First-principles data

| compound | space group | case | functional | remark | result | measured |
|---|---|---|---|---|---|---|
| CdNbF6 (cadmium niobium fluoride) | Fm-3m, cubic | - | PET-MAD-S 1.6 (machine-learned potential) | - | Hill shear modulus 18.29 GPa; Hill-averaged Young's modulus 50.30 GPa; C11 163.7 GPa; C12 18.53 GPa; C44 3.41 GPa; Poisson's ratio (Voigt–Reuss–Hill average) 0.375 | - |
| Li3O4P | P-43m, cubic | - | vdW-DF2 | - | calculated energy gap 5.24 eV | Li3O4P (Pnma): optical gap 8.16 eV (single crystal, 293 K, optical absorption edge at K = 100 cm-1) |
| Hf2CoSi2 (hafnium cobalt silicide) | C2/m, monoclinic | - | PBEsol+DMFT | - | largest lasting magnetic moment of any d shell in the paramagnetic regime 0.185 μ_B; largest instantaneous d-shell moment m_inst 1.379 μ_B; m*/m_band 1.188 | - |
| SnPtS4 (tin platinum sulfide) | P3m1, trigonal | (0001) in-plane biaxial strain of -3% | rev-vdW-DF2 | - | lattice constant a 3.513 Å; lattice constant c 11.53 Å; crystal density 5.960 g/cm3; ⟨d_NN⟩ 2.468 Å; min. Pt–1NN distance 2.389 Å; first-shell Pt bond distance (max.) 2.392 Å | - |
| Y2Ga2Ti2N (yttrium gallium titanium nitride) | I4/mmm, tetragonal | - | PET-MAD-S 1.6 (machine-learned potential) | - | Hill shear modulus 13.74 GPa; Hill-averaged Young's modulus 38.19 GPa; C11 108.8 GPa; C12 35.75 GPa; C13 21.72 GPa; C33 144.3 GPa | - |
| trigonal Se | P3121 | - | HSE06+D3 | doubtful: two programs disagree under rev-vdW-DF2 | lattice constant a 4.572 Å | a = 4.366, c = 4.959 Å (hexagonal (hP3)) |
| NbPtIn intermetallic | P-62m, hexagonal | - | PBEsol+DMFT | - | largest lasting magnetic moment of any d shell in the paramagnetic regime 0.198 μ_B; largest instantaneous d-shell moment m_inst 1.766 μ_B; m*/m_band 1.120 | - |
| C10H10Br4N2Pt | C2/m, monoclinic | +1.5% shear, axes [001] and [010] | rVV10 | doubtful | hole eff. mass (directional harmonic avg.) 2.692 mₑ | - |
| CrPd4Au3 intermetallic | I4/mmm, tetragonal | AFM stacking of FM (101) layers | r²SCAN | - | density of states within about 0.4 eV of the Fermi energy 0.734 states/eV per atom; maximum site-projected spin moment 3.518 μ_B | - |
| Ba4BiO6 (barium bismuth oxide) | R-3c, rhombohedral | (10-10) in-plane biaxial strain of +2.4% | GGA-PBEsol | - | mean atomic volume 19.0 Å^3/atom | - |
| B2NP | Pmma, orthorhombic | - | rev-vdW-DF2 | - | bulk modulus 94 GPa | - |
| As2Cd2O7 | P-1, triclinic | at the lattice parameters of Mg2As2O7 | r²SCAN | - | ⟨d_NN⟩ 1.751 Å; mean distance between the Cd site and its first-shell neighbors 2.233 Å | - |
| ZrNb intermetallic | Pmm2, orthorhombic | at the lattice parameters of TaNb | HSE | - | calculated energy gap 0.00 eV | - |
| C2Si3Sn | P3m1, trigonal | 4 GPa | r2SCAN-L | - | density of states within about 0.4 eV of the Fermi energy 0.113 states/eV per atom | - |
| Au7Cu | Cmmm | - | GGA-PBEsol | - | density of states within about 0.2 eV of the Fermi energy 0.272 states/eV per atom | - |
| TiCo3CuAl intermetallic | Amm2, orthorhombic | - | SOGGA | - | density of states within about 0.2 eV of the Fermi energy 0.983 states/eV per atom; spin polarization around the Fermi energy -39.66 %; maximum site-projected spin moment 0.978 μ_B | - |